Computed values

At the LDA level, MnRh₆Al₅ (space group Cmmm, No. 65) shows a D(E) averaged from about 0.4 eV below to about 0.4 eV above E_F of 0.267 states/eV per atom, an electron spin polarization in an energy window around E_F of 13.69 % and a maximum atom-resolved spin moment of 3.695 μ_B. At the GGA-PBEsol level, a substitutional Cl impurity at the S site (Cl_S) (site 1 of 3) in HfSnS₃Se (space group P1̄, No. 2) (1 in 12) (remark: doubtful: it includes the strain energy of another functional's geometry) shows a substitutional energy of -0.4 eV. At the MS-B86bl level, Te substituting for I in FrIBrCl (space group R3m) (1 in 8) shows a total spin magnetic moment of the cell of 0.999 μ_B and a maximum atom-resolved spin moment of 0.410 μ_B. According to r²SCAN+SOC, a neutral Ag monovacancy (V_Ag) (next to 9 Ag and 3 Cu) in Ag₂CuAl₂ (space group R3m, No. 160) (35-atom cell, from the pure elements) (remark: doubtful: it includes the strain energy of another functional's geometry) has a formation energy of 1.0 eV. According to r²SCAN, the (010) surface of SnHgS₂ (space group P1̄, No. 2) (10.4 Å film) has a D(E) averaged from about 0.2 eV below to about 0.2 eV above E_F of 0.382 states/eV per atom. According to r²SCAN, the (110) surface of TiNb (space group I4/mmm, No. 139) (4.9 Å film) has an average nearest-neighbor distance of 2.720 Å, an extent of the slab's atomic coordinates along the surface normal of 2.958 Å and a min. internuclear distance of 2.717 Å. At the r²SCAN level, the (001) surface of RuGeSi (space group P4/nmm, No. 129) (10.7 Å film) (remark: doubtful) shows an E_vac − E_F of 4.7 eV. According to GGA-PBEsol, the (110) surface of Ra₂LaOsO₆ (space group Fm3̄m, No. 225) (9.1 Å film) (remark: not the ground state; doubtful) has a magnetization M of 0.1 μB per atom. According to rVV10, a 2D sheet of MgSn₂O₃ (space group Pmm2, No. 25) (2 layers) (remark: doubtful) has an E_vac − E_CBM of 2.3 eV. According to TM, the (112̄0) surface of BaZnGa (space group P6₃/mmc, No. 194) (10.9 Å film) (remark: doubtful: it includes the strain energy of another functional's geometry) has a γ_surf of 0.8 J/m^2. At the LDA level, Ba₂Ag₂AsSb (space group P6̄m2, No. 187) (remark: doubtful: it includes the strain energy of another functional's geometry) shows a formation enthalpy of -0.8 eV per atom. At the GGA-PBEsol level, a neutral Pd vacancy in Mg5Pd4In4 (space group P-1) (26-atom cell) shows a D(E) averaged from about 0.4 eV below to about 0.4 eV above E_F of 0.296 states/eV per atom. At the r²SCAN level, the (110) surface of Ti₃Se (space group I4̄, No. 82) (14.2 Å film) shows a γ_surf of 1.6 J/m^2. According to GGA-PBEsol, a neutral La monovacancy (V_La) in LaYBC₂ (space group I4mm, No. 107) (25-atom cell, from the pure elements) has a formation energy of 3.5 eV. At the r²SCAN level, the (112̄0) surface of YbPt₂B (space group P6₂22, No. 180) (8.9 Å film) shows an average nearest-neighbor distance of 2.245 Å, an extent of the slab's atomic coordinates along the surface normal of 8.199 Å and a min. internuclear distance of 1.939 Å. According to GGA-PBEsol, MnHfSb₂ (space group P3̄m1, No. 164) (remark: without LO-TO splitting) has a highest Γ-point phonon frequency of 219 1/cm. At the MACE-MPA-0 (machine-learned potential) level, a neutral Y-on-Sc antisite (Y_Sc) in Y₂Sc₂BBr₅ (space group C2/m, No. 12) (30-atom cell, from the pure elements) shows a formation energy of -0.2 eV. According to PBEsol+D3(BJ), the (100) surface of Mg₃ZnO₄ (space group P4/nmm, No. 129) (6.0 Å film) (remark: doubtful: it includes the strain energy of another functional's geometry) has a γ_surf of 2.8 J/m^2. At the SCAN level, CuI (space group P-3m1) shows a m_e* of 0.24 m0. Experiment gives CuI (γ, zincblende, F-43m) an electron mass of 0.3 m_e. According to r²SCAN, a substitutional Cl impurity at the Br site (Cl_Br) (next to 1 Bi) in vacancy-ordered layered perovskite caesium bismuth bromide (1 in 18) (remark: doubtful: the cells may differ in a second way, such as a distortion that only some of them made, so their differences needn't come from the stated change) has a calculated largest gap near E_F of 3.006 eV and a calculated highest occupied to lowest unoccupied eigenvalue gap of 3.006 eV. Measurements on undoped Cs3Bi2Br9 (trigonal layered perovskite derivative, P-3m1) find an optical gap of 2.6 eV (powder, UV-vis diffuse reflectance). At the r²SCAN+D3(BJ) level, the (10-10) surface of ScAl5N6 (space group P31m) (14.3 Å film) shows an E_vac − E_CBM of 2.5 eV. According to GGA-PBEsol, the (100) surface of YFeF₆ (space group C2/m, No. 12) (13.1 Å film) has an ionization potential (IP) of 8.0 eV. According to GGA-PBEsol, KNaAg₂I₄ (space group I222, No. 23) has a calculated energy band gap of 1.8 eV. At the HSE06 level, the (101) surface of ZrAuGe₂ (space group P4/nmm, No. 129) (14.4 Å film) (remark: doubtful: it includes the strain energy of another functional's geometry) shows a γ_surf of 1.4 J/m^2. At the HLE17 level, a neutral Ti monovacancy (V_Ti) in a sheet of Ti₂MnTe₆ (27-atom cell) shows a D(E) averaged from about 0.4 eV below to about 0.4 eV above E_F of 0.524 states/eV per atom, an electron spin polarization in an energy window around E_F of 18.35 %, a total spin magnetic moment of the cell of 8.368 μ_B and a maximum atom-resolved spin moment of 3.623 μ_B. At the MGGAC level, a neutral O vacancy (site 3 of 4) in KIO3 (space group R3) (40-atom cell) shows a calculated largest gap near E_F of 2.610 eV and a calculated highest occupied to lowest unoccupied eigenvalue gap of 2.610 eV. In experiments on undoped KIO3 (P1), the optical gap is 4.02 eV (single crystal, 298 K, optical absorption edge). At the r²SCAN level, Sr4MgZnSb2As2 (space group Cm) shows a formation enthalpy of -1.1 eV per atom. According to GGA-PBEsol, the (110) surface of WPd₅Cu₄ (space group P4/mmm, No. 123) (5.9 Å film) has an E_vac − E_F of 5.0 eV. According to HSE06, a substitutional Sb impurity at the Cu site (Sb_Cu) in Pt₇Cu (space group Fm3̄m, No. 225) (1 in 4) (remark: doubtful) has a substitutional energy of -0.7 eV. According to r²SCAN, the (101) surface of Zr₅Mo (space group P4/mmm, No. 123) (12.7 Å film) has an average nearest-neighbor distance of 2.846 Å, an extent of the slab's atomic coordinates along the surface normal of 12.09 Å and a min. internuclear distance of 2.620 Å. According to LDA, a (110)-cut slab of MoPtPd (about 11 Å thick (on the ordered crystal's own axes)) has a calculated energy band gap of 0.0 eV. According to GW (G0W0 from r²SCAN), a neutral O monovacancy (V_O) in calcium squarate (CaC₄O₄) (space group I4₁/amd, No. 141) (36-atom cell) has a calculated largest gap near E_F of 4.257 eV and a calculated highest occupied to lowest unoccupied eigenvalue gap of 4.257 eV.